First-principles data

Q: What does PBE give for H3C–Si–O–Si(NH)–CH3 dimers?
A: The ΔE(strain + steric) is 1.25 eV per dimer and the ionization potential (IP) is 3.98 eV.

Q: What does PBEsol give for SiC: 4H-SiC with 1 Al and 2 C added, and 2 Si removed, in charge state −1, structure f876f6?
A: The energy change from the start is 0.70 eV.

Task: estimate the r²SCAN result for monoclinic SbB₃O₆ [C2].
Answer: r2SCAN high-frequency relative permittivity 3.25

Task: estimate the r2SCAN+rVV10 result for CaCdN [P4/nmm].
Answer: heat of formation -0.6 eV/atom

Task: estimate the r²SCAN result for monoclinic Hg₂CrO₅ [C2/m].
Answer: cell volume per atom 17 Å³/atom

Q: What does r²SCAN give for interstitial H in GdGaO3 [Pnma]?
A: The change in total magnetic moment of the cell on adding one H atom is 0.98 Bohr magnetons.

Task: estimate the PBE result for the O-bridged dimer NC-Si-O-Si-Br (ε = +1.5%).
Answer: ΔE(strain + steric) 0.52 eV per dimer

Task: estimate the r2SCAN+rVV10 result for rhombohedral TbScCl₆ [R3̄].
Answer: cell volume per atom 26 Å³/atom

Task: estimate the PBE result for MgPt7Ag [P312].
Answer: magnetic moment 0.0 μB/atom

Task: estimate the r2SCAN+rVV10 result for orthorhombic BaThO₃ [Pnma].
Answer: density 7.66 g/cm³, energy relative to competing phases 16 meV per atom and crystal binding energy relative to isolated atoms 7.10 eV/atom
Measurements on BaThO3 (phase not stated) find a density of 7.66 g/cm³ (given as specific gravity).

Q: What does r²SCAN give for cubic AcOF [F4̄3m]?
A: The density is 8.25 g/cm³, the energy relative to competing phases is 39 meV per atom and the crystal binding energy relative to isolated atoms is 6.50 eV/atom.
Experimentally, AcOF (Fm-3m) has a density of 8.28 g/cm³ (298 K).

Task: estimate the PBEsol result for trigonal CaBeO₂ [P3₁21] (compare: mixture).
Answer: PBEsol equilibrium volume 10.39 Å³/atom and PBEsol formation energy -2.901 eV/atom

Q: What does HSE06 give for orthorhombic ThTiF₈ [Amm2]?
A: The theoretical band gap Eg is 5.4 eV.

Task: estimate the r2SCAN+rVV10 result for cubic CuIn₅S₈ [F4̄3m].
Answer: magnetic moment 0.0 μB/atom

Task: estimate the r²SCAN result for monoclinic Pd₂Pt₃Ga [Cm].
Answer: heat of formation -0.3 eV/atom

Q: What does r²SCAN give for rhombohedral KSiH₃ [R3m]?
A: The cell volume per atom is 18 Å³/atom.
When KSiH3 (Pnma) is measured, the volume is 16.26 Å³/atom (diffraction).

Q: What does r²SCAN give for cubic Sr₂TiGeO₆ [Fm3̄m]?
A: The self-trapping energy for holes is 0.20 eV and the position of the hole polaron level relative to the valence band edge is 1.21 eV.

Q: What does PBEsol give for HfO2: monoclinic HfO2 with 2 Ti and 2 H added, and 2 Hf removed, structure 987b65?
A: The energy change from the start is -1.27 eV.

Task: estimate the PBE result for the TiN/1.8 nm HfO₂/0.7 nm SiO₂ gate stack (cap plane: 1 Al + 2 Zr, O-plane vacancies: 3, contact-plane vacancies: 4, 2nd plane: 4 O).
Answer: work of separation 5.47 J m⁻²

Q: What does HSE06 give for rhombohedral ordered Ga₁.₁₂₅Al₀.₈₇₅O₃ [R3]?
A: The theoretical band gap Eg is 5.7 eV.

Q: What does r²SCAN give for orthorhombic NdMg₂Rh [Cmcm] (remark: 4f moments left out)?
A: The magnetic moment is 0.0 μB/atom.

Task: estimate the HSE06 result for Cu3VSe4 [P-43m].
Answer: theoretical band gap Eg 1.7 eV

Task: estimate the r²SCAN result for the (110) surface of B11 TiAu [P4/nmm].
Answer: workfunction 4.6 eV

Q: What does PBEsol give for Zr on nitride planes Al·Al·Al·Al·Al·Ga·Ga·Ga·Ga·Ga on GaN at +0.5% strain, In in channel plane 4 (remark: planes in order from the GaN)?
A: The sheet electron density is 13.4 10¹²/cm², the φb,mean is 1.24 eV, the min. buckling of a nitride atomic layer is 0.56 Å, the depth of the 2DEG is 7.66 Å and the energy splitting between quantized subbands is 0.952 eV.